Simulation summary

Within GGA-PBE, ordered In0.75Al0.125Ga0.125N [No. 8] is found to have an average electron effective mass of 0.13 m₀.

Within GGA-PBE, MgCd5SSe2Te3 [No. 8] is found to have an average electron effective mass of 0.08 m₀.

GeBi2S2Te2 [No. 160] was studied in rVV10, where its average electron effective mass equals 0.21 m₀.

Within GGA-PBEsol, ordered In0.5Ga0.5P [No. 156] is found to have an average electron effective mass of 0.11 m₀. Measurements on In0.5Ga0.5P (alloy, F-43m) find an electron mass of 0.092 m_e (film, optically detected cyclotron resonance).

Within LDA, ordered Sn0.5Ge0.5Se [No. 11] is found to have an average electron effective mass of 0.20 m₀.

Within r²SCAN+D3(BJ)-ATM, ordered Mg2Sn0.5Si0.5O4 [No. 216] is found to have an average electron effective mass of 0.36 m₀.

Within GGA-PBEsol, AlIn5WO12 [No. 1] is found to have an average electron effective mass of 0.26 m₀.

Within PBE+D3(BJ), ordered In0.5Ga0.5S0.5Se0.5 [No. 8] is found to have an average electron effective mass of 0.13 m₀.

Na2Pt4Se3S3 [Cm] was studied in GGA-PBE (remark: doubtful), where its average electron effective mass equals 0.37 m₀.

CdSnO3 [R32] was studied in AM05 (remark: doubtful: the gap is so narrow that the bands may be inverted), where its average electron effective mass equals 0.13 m₀.

Within GGA-PBEsol, ordered Cd0.25Mg0.75Se0.5Te0.5 [No. 35] is found to have an average electron effective mass of 0.15 m₀.

A two-dimensional structure of ordered GaTe0.5Se0.5 [No. 160] (1-layer slab) was studied in PBE+D3(BJ), where its average electron effective mass equals 0.15 m₀.

Within GGA-PBE, Ga2Al2SiO8 [C2/m] is found to have an average electron effective mass of 0.37 m₀.

Within PBE+D3(BJ), InGaSe2 [P63mc] is found to have an average electron effective mass of 0.08 m₀.

Within r²SCAN, ordered Ba0.5Sr0.5HfO3 [No. 123] is found to have an average electron effective mass of 0.48 m₀.

Cd3ZnTe2S2 [Cmm2] was studied in LDA, where its average electron effective mass equals 0.08 m₀.

A two-dimensional structure of β-ZrNCl (1-layer slab) was studied in r²SCAN+D3(BJ), where its average electron effective mass equals 0.54 m₀.

ordered In0.4Ga0.4Al0.2P [No. 160] was studied in GGA-PBEsol, where its average electron effective mass equals 0.10 m₀.

Within r²SCAN+D3(BJ), a two-dimensional structure of Mo3S4SeTe [No. 8] (1-layer slab) is found to have an average electron effective mass of 0.52 m₀.

ordered Si0.5Ge1.5As2O [No. 1] was studied in GGA-PBEsol, where its average electron effective mass equals 0.28 m₀.

Within GGA-PBEsol, Zn4CdHgS6 [No. 6] is found to have an average electron effective mass of 0.13 m₀.

Within GGA-PBEsol, Y5Sc3In4N12 [No. 119] is found to have an average electron effective mass of 0.22 m₀.

Within GGA-PBE, ZnSiN2 [No. 160] is found to have an average electron effective mass of 0.23 m₀.

Within mBJ, RbAlHf2S6 [No. 123] (remark: doubtful) is found to have an average electron effective mass of 0.53 m₀.

PbSi5C6 [No. 8] was studied in LDA, where its average electron effective mass equals 0.29 m₀.

Sn2S3Se [Cm] was studied in rev-vdW-DF2 (remark: doubtful), where its average electron effective mass equals 0.35 m₀.

Within RPBE, Mg2SnSiO6 [R3] is found to have an average electron effective mass of 0.38 m₀.

ordered In0.5Ga0.5AlO3 [No. 8] was studied in revPBE, where its average electron effective mass equals 0.28 m₀.

Pb3Sn3S3TeSe2 [No. 8] was studied in r²SCAN+rVV10 (remark: doubtful), where its average electron effective mass equals 0.34 m₀.

SrPb2BaHF7 [No. 38] was studied in GGA-PBE, where its average electron effective mass equals 0.61 m₀.

YNbO4 [P21] was studied in vdW-DF-C09, where its average electron effective mass equals 1.44 m₀.

Within GGA-PBE, In2AlP2As [Cm] is found to have an average electron effective mass of 0.07 m₀.